DFT results

[LDA] rhombohedral AgSiP in R3m: calculated Eg = 0.70 eV
[PBEsol] monoclinic Hg₃STe₂ in C2: V/N = 28.0 Å³ per atom
[HSE12s] cubic CoNiZnSi in F-43m (remark: doubtful): net magnetic moment μ = 0.45 Bohr magnetons per atom
[vdW-DF3-opt1] tetragonal Ti₂Ru₃IrAl₂ in I-4m2: density of states N(E) averaged over approximately EF ± 0.2 eV = 0.503 states/eV per atom
[PBEsol] tetragonal RbNaMg₂As₂ in P4mm: V/N = 26.3 Å³ per atom
[r2SCAN] K2In2As2O in C2/m: formation energy = -0.92 eV per atom
[r2SCAN] orthorhombic AgCu₃Al₄ in Cmmm: formation energy = -0.11 eV per atom
[HSE06+D3(BJ)] monoclinic BiOI in C2/m: formation energy = -1.04 eV per atom
[EAM (force field)] cubic Ti₂MoAu in Fm-3m: compression modulus = 147 GPa
[r2SCAN] tetragonal Ag₄RhNi in I422: (ρλ)_avg over directions = 12.05 10⁻¹⁶ Ω m², ρλ figure of merit for basal-plane transport = 15.11 10⁻¹⁶ Ω m², ρ × λ parallel to the c axis = 8.579 10⁻¹⁶ Ω m²
[PBEsol] trigonal La₅YO₉ in P3m1: n_avg (long-wavelength limit, mean over directions) = 2.200, birefringence Δn (ne − no) = -0.022
[TM] rhombohedral Fe₂Ni₂Tl in R-3m: density of states N(E) averaged over approximately EF ± 0.2 eV = 0.951 states/eV per atom, spin polarization around the Fermi energy = -57.95 %, largest local magnetic moment (spin contribution) = 2.715 μB
[LDA] cubic MgPtPdAl in F-43m: density of states N(E) averaged over approximately EF ± 0.2 eV = 0.376 states/eV per atom, mean Fermi speed = 8.761 10⁵ m/s
[PBEsol] Cs2Rb2CdP2 in R-3m: elastic Debye temperature θD = 131.6 K
[LDA] orthorhombic AgAuC₂N₂S₂ in Pmn2₁ (remark: doubtful: it includes the strain energy of another functional's geometry): mixing energy relative to AgCNS and AuCNS in the Pnnm structure = 11.85 meV/atom
[PET-OMAD-S (machine-learned potential)] In2O3 in Pbcn: V/N = 12.4 Å³ per atom [experiment: In2O3 (R-3c): volume = 12.61 Å³/atom (diffraction)]
[PBEsol] tetragonal Hf₂CuRh in P4/mmm (remark: without LO-TO splitting): highest-frequency Γ mode without LO–TO splitting = 161 cm^-1
[r2SCAN] orthorhombic Ga₃AlSb₄ in Amm2: cell length a = 4.349 Å, unit cell dimension b = 8.692 Å, c lattice constant = 12.27 Å, density ρ = 5.177 g/cm³, mean nearest-neighbor separation = 2.657 Å, average distance between Sb and its 4 nearest neighbours = 2.661 Å
[HISS+SOC] tetragonal Ta₈AlGaGe₂ in P422, (001) plane strained biaxially by +2.4%: calculated Eg = 0.00 eV
[SevenNet-l3i5 (machine-learned potential)] rhombohedral Mg₂CdZnTe₄ in R3m: formation energy = -0.67 eV per atom
[PBEsol] monoclinic Cs₂BaCaZnSe₄ in Cm, (010) plane strained biaxially by +3%: strain energy = 5.313 meV/atom, ⟨σ∥⟩ (tension positive) = 0.764 GPa
[PBEsol] orthorhombic La₃YS₄ in Cmmm: compression modulus = 93 GPa
[PET-OMat-S (machine-learned potential)] cubic MgSnF₆ in Fm-3m, 16 GPa: V/N = 13.8 Å³ per atom
[PBEsol] monoclinic SrZnCdGeSi in C2: V/N = 20.9 Å³ per atom